Calculated properties

According to AM05, CaCdZn3Se5 in Imm2 has an average volume per atom of 25.6 Å³/atom.

According to r2SCAN meta-GGA, FePdNi2B2 in Fmm2, No. 42 (remark: not the ground state) has a unit-cell parameter a of 4.382 Å, a unit-cell parameter b of 7.372 Å, a unit-cell parameter c of 7.153 Å, a mass per unit volume of 8.660 g/cc, an avg. NN distance rNN of 2.171 Å and an average distance from Pd to its 15 nearest neighbors of 2.554 Å.

At the r²SCAN+SOC level, NiGe in Pmmn, No. 59 shows an average volume per atom of 12.9 Å³/atom. In the lab, NiGe (Pnma) shows a volume of 13.40 Å³/atom (diffraction).

At the r2SCAN meta-GGA level, CaGeTe2 in P4/mmm, No. 123 shows a computed VBM–CBM gap of 0.79 eV.

According to EAM (force field), Ta3WCo2 in Fmm2, No. 42 ((001) biaxial strain, ε∥ = +1.5%, ε⊥ = 0) has a softest optical mode frequency at q = 0 (negative if unstable) of 80.28 cm^-1.

According to BLYP, Ga3AlP3N in Pmm2, No. 25 (remark: doubtful: it includes the strain energy of another functional's geometry) has an E_f of -0.45 eV/atom.

At the HSE06 hybrid DFT level, ScAu4Al in F-43m shows an average volume per atom of 18.9 Å³/atom.

At the DFT (PBEsol) level, Ag2TeI4 in I4/m, No. 87 (+0.8% equibiaxial strain in (100)) shows a softest optical mode frequency at q = 0 (negative if unstable) of 33.57 cm^-1.

At the HSE06+D3 level, YHTeSe in Pm, No. 6 shows a unit-cell parameter a of 5.871 Å, a unit-cell parameter b of 4.257 Å, a unit-cell parameter c of 8.839 Å, a mass per unit volume of 4.458 g/cc, an avg. NN distance rNN of 2.245 Å and a lattice angle β of the conventional cell of 91.27 °.

At the DFT (PBEsol) level, ordered Ac2NOBr0.5Cl0.5 in C222, No. 21 shows a Γ-point frequency of the computational cell's topmost phonon branch of 570.8 cm^-1.

According to GW (G0W0 from r²SCAN), MgBeZn2O4 in I-42m, No. 121 has a computed VBM–CBM gap of 4.47 eV.

At the DFT-LDA level, Sc3C2 in P-3m1, No. 164 shows an average volume per atom of 15.6 Å³/atom.